Simulation summary

1. RbCsH2 [P4/mmm, #123]: r²SCAN E_form -0.23 eV atom⁻¹
2. TiHgK2Te4 [I-42m, #121]: PBE volume 34.6 A^3/atom
3. TaN [I4_1md, #109], -2% (001) biaxial strain: PBEsol (remark: doubtful) hole effective mass mh* harmonically averaged over directions 0.165 mₑ
4. Al2O3 [R3m, #160], -3% (0001) biaxial strain: PET-OMAD-S (machine-learned potential) (remark: without LO-TO splitting) maximum zone-center phonon frequency (no LO-TO splitting) 989 cm^-1; vs measured: unstrained Al2O3 (corundum, R-3c): highest zone-centre phonon = 751 cm⁻¹ (ceramic, Raman backscattering)
5. ZrPt2Se6 [P-3m1], +1.2% biaxial strain in the (0001) plane: GFN1-xTB (tight binding) (remark: doubtful: it relaxed to a cell whose proportions differ from the given one's by over 8%) average DOS within approximately ±0.2 eV of the Fermi level 0.841 states/eV per atom, strain energy per atom 2.168 meV per atom, mean in-plane stress (negative in compression) 1.264 GPa
6. SnSi5 [Imm2]: GFN1-xTB (tight binding) volume 23.3 A^3/atom
7. CuBS2 [I-42d, #122]: TASK calculated bandgap energy 2.27 eV; vs measured: optical gap = 3.61 eV (at an unstated temperature, by diffuse reflectance, on a powder)
8. IrTi2HfSi4 [Pm, #6]: MACE-MPA-0 (machine-learned potential) lowest zone-centre optic mode frequency (negative when imaginary) 44.69 cm^-1
9. Ti3Co3Ge2Si [P-6], -1.5% biaxial strain in the (10-10) plane: PBE c-axis lattice parameter 3.708 Å, density ρ 6.837 g/cc, average nearest-neighbour interatomic distance 2.410 Å, smallest first-neighbour distance of germanium 2.371 Å, maximum first-shell Ge–neighbour separation r_max 2.659 Å, (10-10) out-of-plane strain 1.391 %
10. Ta3ZrC4 [Pmmm, #47]: PBE (remark: doubtful: the k-mesh, or the interpolation on it, may be too coarse) DOS at the Fermi level 0.356 states/eV per atom
11. RbZn4As3 [P4/mmm], +0.8% uniaxial strain along [110]: rev-vdW-DF2 volume 22.9 A^3/atom; vs measured: unstrained RbZn4As3 (P4/mmm): volume = 22.52 Å³/atom (200 K, diffraction)
12. PdPtSe4 [P2_1/c, #14]: rev-vdW-DF2 smallest first-neighbour distance of platinum 2.458 Å, maximum first-shell Pt–neighbour separation r_max 2.468 Å